{"formula": "Al₂CoCu", "sg": "P4/mmm", "xc": "DFT (PBE)", "formation energy from the elements [eV atom⁻¹]": -0.41}
{"formula": "ScInO3", "sg": "P-3m1", "case": "2 + 2 superlattice", "xc": "DFT (PBEsol)", "electron effective mass m* [m0]": 0.45}
{"formula": "Ag₂AlSc", "sg": "Fm3̄m", "xc": "DFT (PBEsol)", "unit-cell parameter a [Å]": 6.509, "density ρ [g cm⁻³]": 6.928, "mean NN distance [Å]": 2.819, "Al–neighbour distance averaged over the 8 closest atoms [Å]": 2.819, "experimental value": "a = 6.564 Å"}
{"formula": "GeSi₃Ta₂Zr₂", "sg": "Pm", "xc": "MACE-MPA-0 (machine-learned potential)", "remark": "doubtful: it relaxed to a cell whose proportions differ from the given one's by over 8%", "Voigt–Reuss–Hill shear modulus [GPa]": 62.43, "polycrystalline Young's modulus (Hill) [GPa]": 160.4, "highest Γ-point phonon frequency of the simulation cell [cm^-1]": 313.2, "Poisson's ratio from the Hill-averaged bulk and shear moduli": 0.285, "polycrystalline P-wave velocity [km/s]": 4.971, "transverse wave speed c_T in a polycrystalline solid [km/s]": 2.726}
{"formula": "MoSe₂", "case": "sheet, 2L, θ = 180°, Se atop Mo", "xc": "HSE06 hybrid DFT", "computed E_gap [eV]": 1.64}
{"formula": "HfZrSiGeO8", "sg": "I-4", "case": "1 + 1 superlattice", "xc": "SevenNet-l3i5 (machine-learned potential)", "incompressibility [GPa]": 220}
{"formula": "NbO₃Rb", "sg": "P4mm", "xc": "SCAN", "computed E_gap [eV]": 2.01}
{"formula": "AsSbSe₂Te", "case": "sheet", "xc": "PBE+D3(BJ)", "remark": "doubtful", "valence band maximum below the vacuum level [eV]": 5.44}
{"formula": "half-Heusler TiNiSn", "sg": "F-43m", "xc": "PET-OMat-S (machine-learned potential)", "average volume per atom [Å³/atom]": 17.5, "experimental value": "volume = 17.44 Å³/atom (diffraction)"}
{"formula": "chalcopyrite AgGaS2", "sg": "I-42d", "xc": "DFT-LDA", "computed E_gap [eV]": 0.75, "experimental value": "band gap = 2.68 eV (chalcopyrite)"}
{"formula": "InS", "case": "sheet, bilayer, 180° twist, S above a hollow site", "xc": "LDA (VWN)", "computed minimum direct energy gap [eV]": 1.200}
{"formula": "Li₂NaRbSe₄", "sg": "P6̄m2", "case": "SL with (m, n) = (3, 3)", "xc": "PBE+D3(BJ)", "orientationally averaged effective hole mass (harmonic average) [m0]": 0.999}
{"formula": "FeMnNi₂", "sg": "P6̄m2", "case": "SL with (m, n) = (2, 2)", "xc": "SevenNet-l3i5 (machine-learned potential)", "average volume per atom [Å³/atom]": 10.8}
{"formula": "B₄CoFePt₂", "sg": "Pm", "xc": "DFT (PBE)", "near-Fermi-level density of states (DOS, window half-width ≈ 0.4 eV) [states/eV per atom]": 0.301}
{"formula": "Ge₂SSe₂Sn₂Te", "sg": "Pm", "case": "SL with (m, n) = (2, 2)", "xc": "rev-vdW-DF2", "remark": "doubtful: the gap is so narrow that the bands may be inverted", "orientationally averaged effective hole mass (harmonic average) [m0]": 0.306}
{"formula": "CuFeNi₃Y", "sg": "P6̄m2", "xc": "MACE-MPA-0 (machine-learned potential)", "average volume per atom [Å³/atom]": 14.2}
{"formula": "Cl₂Mg", "case": "sheet, parallel bilayer, Cl-on-Mg stacking", "xc": "PBE+D3(BJ)", "valence band maximum below the vacuum level [eV]": 8.20}
{"formula": "Bi₂GeTe₄", "case": "sheet, bilayer, one layer rotated by 180°, Te over deeper-lying Te", "xc": "DFT-LDA", "remark": "doubtful", "valence band maximum below the vacuum level [eV]": 5.11}
{"formula": "ordered Hg₀.₅Zn₀.₅S", "sg": "P6₃mc", "xc": "HSE06@PBE", "computed E_gap [eV]": 1.43}
{"formula": "Mo", "xc": "WC", "average volume per atom [Å³/atom]": 15.4, "experimental value": "volume = 15.59 Å³/atom (diffraction)"}
{"formula": "Bi₂CuMn₂Ni", "sg": "P4̄m2", "xc": "SevenNet-0 (machine-learned potential)", "average volume per atom [Å³/atom]": 19.9}
{"formula": "As₂FeGaO₆", "sg": "R3m", "xc": "PBE+rVV10L+U", "remark": "not the ground state", "highest spin magnetic moment among all atomic sites [Bohr magnetons]": 4.276}
{"formula": "face-centered cubic Co", "xc": "rSCAN", "net magnetic moment μ [Bohr magnetons per atom]": 1.84, "experimental value": "saturation moment per atom = 1.7 μB (close-packed cubic)"}
{"formula": "BeSiCS", "case": "sheet", "xc": "HSE06@PBE", "computed E_gap [eV]": 1.27}